With r²SCAN, we obtain for hexagonal Ru3Fe in No. 187 a maximum local moment m_max of 2.88 μ_B, a spontaneous magnetization of 0.00 T, a Fermi-level spin polarization magnitude of 0.00 % and an energetic preference for ferromagnetism over the lowest-lying alternative ordering of -109 meV per magnetic atom.
With r²SCAN, we obtain for orthorhombic Co2Cu3Sr2N3 in No. 38 a ρ of 6.15 g cm⁻³, a decomposition energy ΔE_d (compound minus competing phases) of 78 meV/atom, a cohesion energy of 4.21 eV per atom and a DOS at the Fermi level of 0.34 per eV per atom.
With r²SCAN, we obtain for orthorhombic ClO2F in No. 19 a magnetic moment of 0.00 Bohr magnetons per atom.
Calculations on tetragonal Sn2ZnSb2 in No. 141 with r²SCAN+rVV10 yield a formation energy of -0.05 eV per atom.
Calculations on orthorhombic MgCu2Y2S5 in No. 36 with r²SCAN+rVV10 yield a cell volume per atom of 20.8 A^3/atom.
Calculations on tetragonal RuCoBO5 in No. 129 with r²SCAN+U yield a ρ of 4.42 g cm⁻³ and a decomposition energy ΔE_d (compound minus competing phases) of 212 meV/atom.
With r²SCAN+rVV10, we obtain for monoclinic Pd2TaSe4 in No. 12 a cell volume per atom of 22.0 A^3/atom.
Calculations on anatase TiO2 in I41/amd with r²SCAN+U yield a bulk modulus of 198 GPa. Measurements on TiO2 (I41/amd) find a bulk modulus of 179 GPa (anatase, single crystal, 298 K, high-pressure single-crystal X-ray diffraction).
Calculations on triclinic Au2CoTe5 in No. 2 with r²SCAN+rVV10 (remark: the magnetic order is undecided) yield a magnetic moment of 0.01 Bohr magnetons per atom.
With r²SCAN+rVV10, we obtain for MnPt2AsF3 in P-1 a ρ of 8.51 g cm⁻³, a decomposition energy ΔE_d (compound minus competing phases) of 74 meV/atom, a cohesion energy of 4.76 eV per atom and a DOS at the Fermi level of 0.29 per eV per atom.
With r²SCAN, we obtain for Mg3Be4ON4 in R-3m a magnetic moment of 0.00 Bohr magnetons per atom.
With r²SCAN, we obtain for monoclinic Ti3N4 in No. 12 a ρ of 3.94 g cm⁻³ and a cohesion energy of 6.34 eV per atom.
Calculations on monoclinic ZrHfFeS5 in No. 12 with r²SCAN+rVV10 yield a magnetic moment of 0.00 Bohr magnetons per atom.
Calculations on cubic AlNiFeTi in No. 216 (double counting: fixed, bands: r2scan, kelvin: 600) with r²SCAN+DMFT at 600 K with a fixed double counting yield a percentage of magnetic-ion-derived states at the poorer edge of the DMFT gap E_g, reported as 0 if E_g is zero or set by a wide band of 0.00 %.
With r²SCAN, we obtain for a (100)-oriented cubic PtNiF6 surface in No. 225 a γ_surf of 0.40 J/m^2.
With r²SCAN+U, we obtain for monoclinic MoTa2O7 in No. 15 a cell volume per atom of 11.9 A^3/atom.
Calculations on NaRaP in Pnma with r²SCAN yield a relative energy of the MgAgAs-type (half-Heusler) polymorph of 59 meV/atom.
Calculations on layered CrLiO2 in No. 166 with r²SCAN+U+rVV10 yield a calculated smallest direct gap of 3.47 eV.
With r²SCAN, we obtain for a (001)-oriented tetragonal MnNb4C4 surface in No. 87 an E_vac − E_F of 3.74 eV.
With HSE06, we obtain for CuHfMoS4 in Imma a cell volume per atom of 19.4 A^3/atom.
With r²SCAN, we obtain for monoclinic Hf3ScN5 in No. 11 a formation energy of -1.86 eV per atom.
Calculations on Ti3C in P6322 with r²SCAN yield a ρ of 4.47 g cm⁻³, a decomposition energy ΔE_d (compound minus competing phases) of 98 meV/atom, a cohesion energy of 5.88 eV per atom and a DOS at the Fermi level of 0.85 per eV per atom.
Calculations on orthorhombic W3TiSi2 in No. 43 with r²SCAN yield a ρ of 12.49 g cm⁻³, a decomposition energy ΔE_d (compound minus competing phases) of 30 meV/atom, a cohesion energy of 6.66 eV per atom and a DOS at the Fermi level of 0.62 per eV per atom.
Calculations on tetragonal ReSr2O4 in No. 87 with HSE06 yield a cell volume per atom of 17.2 A^3/atom.